Calculated properties

At the PET-OMat-S (machine-learned potential) level, cubic K2S (Fm-3m, cubic) (pressure: 4 GPa) shows an average volume per atom of 30 Å³/atom. Measurements on K2S (Fm-3m) at ambient pressure find a volume of 33.65 Å³/atom (diffraction).
According to DFT (PBEsol), anatase TiO2 (I41/amd) (-1% biaxial strain in the (001) plane) has a lattice strain Δd/d_0 of the (001) planes of 1.612 %.
At the hybrid DFT (HSE06) level, pyrite FeS2 (pressure: 5 GPa) shows a calculated lowest direct band-gap energy E_dir of 1.816 eV.
At the DFT (r2SCAN) level, B2 YCu shows a D(E) averaged from about 0.2 eV below to about 0.2 eV above E_F of 0.541 states/eV per atom, a mean Fermi speed of 6.388 10⁵ m/s, a Hill shear modulus of 37.32 GPa, an E_Hill of 96.01 GPa, a c11 of 124.9 GPa and a c12 of 49.81 GPa. As measured, YCu (Pm-3m) has a C11 of 113.4 GPa (300 K, experiment quoted from Morris et al. 2004) and a C12 of 48.4 GPa (300 K, experiment quoted from Morris et al. 2004).
According to DFT (PBEsol), rhombohedral AlBNAs (R3m, rhombohedral) (-3% [0001] uniaxial strain, lateral dimensions fixed) has an average distance from each atom to its closest neighbor of 1.775 Å, a minimum first-shell distance around Al of 1.938 Å and a longest Al bond length in the first coordination shell of 1.938 Å.
According to PET-MAD-S 1.6 (machine-learned potential), fluorite-type LuH2 (Fm-3m) (+2.25% biaxial strain in the (001) plane) (remark: without LO-TO splitting) has a highest phonon wavenumber at q = 0 (without LO–TO splitting) of 1209 cm⁻¹. Measurements on unstrained LuH2 (Fm-3m) find a highest zone-centre phonon of 1200 cm⁻¹ (powder, Raman spectroscopy).
According to GW (G0W0 from PBEsol), tetragonal ScGa2AlN4 (P-4m2, tetragonal) has a calculated lowest direct band-gap energy E_dir of 3.724 eV.
According to DFT (PBEsol), rhombohedral MgCN2 (R-3m, rhombohedral) (biaxially strained by +2.4% in the (0001) plane) has a c13 of 52.72 GPa, a c33 of 340.6 GPa, a c44 of 6.57 GPa, an energy relative to the unstrained structure of 6.015 meV per atom, a ⟨σ_∥⟩ (tension positive) of 3.774 GPa and an isotropic Poisson ratio (VRH) of 0.360.
At the SevenNet-0 (machine-learned potential) level, rhombohedral RbO3I (R3m, rhombohedral) shows a c44 of 11.57 GPa, an isotropic Poisson ratio (VRH) of 0.241, a v_L (polycrystal) of 2.878 km s⁻¹, a v_t (polycrystal) of 1.681 km s⁻¹ and a θ_D^el of 204.6 K.
At the DFT (r2SCAN) level, cubic Mg2Si (uniaxial strain ε = -1.5% along [110]) shows an energy relative to the unstrained structure of 1.821 meV per atom and an applied uniaxial stress (σ > 0 for tension) of -1.854 GPa.
At the vdW-DF-cx level, zinc-blende CdSe (+2.4% biaxial strain in (001), no Poisson relaxation) shows an energy relative to the unstrained structure of 11.01 meV per atom and a ⟨σ_∥⟩ (tension positive) of 2.380 GPa.
At the DFT (PBEsol) level, alpha-Pt2Si shows a D(E) averaged from about 0.2 eV below to about 0.2 eV above E_F of 0.249 states/eV per atom, a mean Fermi speed of 10.55 10⁵ m/s, a direction-averaged ω_p of 7.220 eV, a basal-plane Drude plasma energy ħω_p of 6.024 eV, a c-axis Drude plasma frequency of 9.154 eV and a mean ρ_0 × λ over crystal directions of 10.92 10⁻¹⁶ Ω m².
At the SevenNet-l3i5 (machine-learned potential) level, rhombohedral MgGeO2 (R-3m, rhombohedral) (remark: without LO-TO splitting) shows a highest phonon wavenumber at q = 0 (without LO–TO splitting) of 506 cm⁻¹.
At the PBEsol+D3 level, half-Heusler LiZnAs (F-43m) shows an enthalpy of formation of -0.5 eV per atom.
According to Stillinger-Weber (force field), tetragonal Hg4SeTe3 (P-4m2, tetragonal) has an incompressibility of 44 GPa.
According to DFT (PBEsol), MgLi2 (Fd-3m) has a D(E) averaged from about 0.2 eV below to about 0.2 eV above E_F of 0.522 states/eV per atom, a direction-averaged ω_p of 6.593 eV and a mean ρ_0 × λ over crystal directions of 9.439 10⁻¹⁶ Ω m².
At the PET-OMAD-S (machine-learned potential) level, alpha′-Ag3In (Pm-3m) (at 7.5 GPa) shows an average volume per atom of 17 Å³/atom. When Ag3In (Pm-3m) at ambient pressure is measured, the volume is 17.79 Å³/atom (diffraction).
According to DFT (PBEsol), NaCl-type SnAs (pressure: 3 GPa) has a ρ(300 K) of 6 uOhm cm. In experiments on SnAs (Fm-3m) at ambient pressure, the resistivity is 50 μΩ cm (298 K).
At the DFT (PBEsol) level, hcp Lu (pressure: 4 GPa) shows a lowest zone-centre optic mode frequency (negative when imaginary) of 76.48 cm⁻¹, a phonon-limited basal-plane resistivity at room temperature of 50.31 uOhm cm, a ρ_c (phonon-limited, 300 K) of 23.96 uOhm cm, a λ_e-ph of 0.638 and an electronic mean free path at room temperature of 2.638 nm. Experiment gives Lu (P63/mmc) at ambient pressure a resistivity of 76.6 μΩ cm (in the basal plane, 295 K, handbook value), a resistivity of 34.7 μΩ cm (single crystal, along c, 298 K) and an electron–phonon coupling constant of 0.31.
At the DFT (PBE) level, NaCl-type LiH (pressure: 20 GPa) shows a calculated lowest direct band-gap energy E_dir of 2.635 eV.
At the WC level, 2H-AgGaO2 (P63/mmc, hexagonal) shows an average electron effective mass of 0.31 m_0.
According to DFT (r2SCAN), tetragonal CaC2 (I4/mmm, tetragonal) (biaxially strained by +0.8% in the (100) plane) has an energy relative to the unstrained structure of 1.011 meV per atom and a ⟨σ_∥⟩ (tension positive) of 1.356 GPa.
At the hybrid DFT (HSE06) level, B1 NaI shows a calculated lowest direct band-gap energy E_dir of 4.871 eV. Experiment gives it a band gap of 5.8 eV.
According to rev-vdW-DF2, rhombohedral GaAlN2 (R3m, rhombohedral) has a hole eff. mass (directional harmonic avg.) of 0.504 m_0.